DFT results

PET-OMAD-S (machine-learned potential) predicts that BeO2 (Pa-3) has a volume of 6.5 Å³/atom. LDA gives the Sc-Ga compound ScGa2 (P6/mmm, hexagonal) a volume of 16.4 Å³/atom. When ScGa2 (Imma) is measured, the volume is 18.06 Å³/atom (diffraction). r2SCAN+D3(BJ)-ATM predicts that CaClAt (P4/nmm, tetragonal) has a volume of 29.8 Å³/atom. PET-OMat-S (machine-learned potential) predicts that niobium(III) nitride (NbN) (P-62m, hexagonal) has a volume of 11.8 Å³/atom. Experiment gives NbN (Fm-3m) a volume of 10.57 Å³/atom (diffraction). PBEsol gives AgInSe2 (R-3m) (+1.5% uniaxial strain along [1-100]) a volume of 21.8 Å³/atom. When unstrained AgInSe2 (I-42d) is measured, the volume is 27.00 Å³/atom (diffraction). MACE-MPA-0 (machine-learned potential) gives the La-Au-Zn compound LaAu2Zn2 (I4/mmm, tetragonal) (uniaxial strain ∥ [001]: +1%) a volume of 21.2 Å³/atom. optB88-vdW predicts that the Rh-Ni-Mg compound RhNi2Mg3 (P4/mmm, tetragonal) has a volume of 14.4 Å³/atom. MS2 gives antiperovskite Lu3AlC a volume of 20.5 Å³/atom. optB88-vdW gives TiCu3 (Pm-3m) a volume of 13.5 Å³/atom. HSE06 predicts that LiIn2SbTe2 (I-4m2, tetragonal) has a volume of 33.8 Å³/atom. SCAN predicts that the Pd-Rh compound PdRh2 (P-3m1, trigonal) has a volume of 13.9 Å³/atom. PBEsol predicts that InGa2As2Sb (Cm, monoclinic) has a volume of 26.5 Å³/atom.